compound; symmetry; system; method; remark; result; experiment
normal spinel magnesium gallium oxide; -; pressure: 1.5 GPa; HSE06@PBE; -; computed smallest direct gap 5.081 eV; -
monoclinic lithium metazirconate; -; +1% isotropic strain within the (001) plane; mBJ; -; computed smallest direct gap 4.959 eV; unstrained Li2ZrO3 (C2/c): smallest direct gap 5.5 eV (powder, UV-vis diffuse reflectance)
Mg2GeSiN4; P21; -0.5% biaxial strain in the (010) plane; PBE0@PBE; -; computed smallest direct gap 5.746 eV; -
Ti12In2TlSn; P-6m2; +2.25% uniaxial strain along [0001]; PW91; -; density of states within about 0.4 eV of the Fermi level 1.232 states/eV per atom; -
lead hafnium oxide (PbHfO₃); P4mm; -; SevenNet-0 (machine-learned potential); -; volume 14.6 Å³ per atom; PbHfO3 (Pbam): volume 14.10 Å³/atom (100 K, diffraction)
CdSnO3; C2/m; -; PBE; -; volume 14.9 Å³ per atom; -
ScInSi₂O₇; C2/c; -; PBEsol; -; volume 11.8 Å³ per atom; -
Al₃AsSb₂; Cc; -; PBEsol; -; volume 27.0 Å³ per atom; -
CaCdCl₄; -; 2D slab; PBEsol; -; electron affinity 3.87 eV; -
Cu₃Sn; Pmmn; pressure: 9 GPa; PBE; -; density of states within about 0.2 eV of the Fermi level 0.258 states/eV per atom; -
CaMg₂AsBi; P3m1; -; PET-OMAD-S (machine-learned potential); -; volume 26.1 Å³ per atom; -
niobium monophosphide (NbP); Pnma; +3.6% isotropic strain within the (100) plane; PBE; -; density of states within about 0.2 eV of the Fermi level 0.431 states/eV per atom; -
ordered Ge₀.₇₅Sn₀.₂₅; P3̄m1; +0.8% isotropic strain within the (0001) plane; GFN1-xTB (tight binding); -; volume 26.6 Å³ per atom; -
ordered Cd₀.₅Zn₀.₅Te; P3m1; -; PBEsol; -; bulk modulus 45 GPa; -
LaBiAl₂O₆; R32; +2% biaxial strain in (0001), no Poisson relaxation; HSE06@PBE; -; computed band gap 3.79 eV; -
InGa₃Al₂N₆; Cm; +1% [010] uniaxial strain; PET-OMAD-S+D3(BJ) (machine-learned potential); -; volume 11.6 Å³ per atom; -
ilmenite-type manganese metagermanate; -; -1% [0001] uniaxial strain; PBEsol; -; magnetic moment 0.00 μB per atom; -
lithium hexafluoroarsenate(V) (LiAsF₆); R3̄; -; PET-OMat-S (machine-learned potential); -; volume 12.6 Å³ per atom; -
chalcopyrite AgGaSe2; I-42d; +0.8% uniaxial strain along [100]; PBE0@PBE; -; computed band gap 1.90 eV; unstrained AgGaSe2 (I-42d): band gap 1.83 eV (direct)
Ti₂CdPb; Pmmm; +0.75% isotropic strain within the (001) plane; WC; -; volume 19.4 Å³ per atom; -
SbBP₂; P3m1; -; r²SCAN; -; "density 4.442 g/cm³; mean distance to the nearest neighbour 2.102 Å; lattice constant a 3.162 Å; lattice constant c 8.400 Å; mean distance from the Sb site to its 4 nearest neighbours 3.019 Å"; -
V₂Te₃; R3̄; -; PET-OMat-S (machine-learned potential); -; lowest optical phonon at the zone centre (negative if imaginary) -37.41 cm⁻¹; -
ZrGeSi₂O₈; Imm2; -; PBEsol; -; formation energy -2.55 eV per atom; -
TaNb₂VO₁₀; P4̄; -; PBEsol; doubtful; hole mass (harmonic mean over directions) 1.785 m_e; -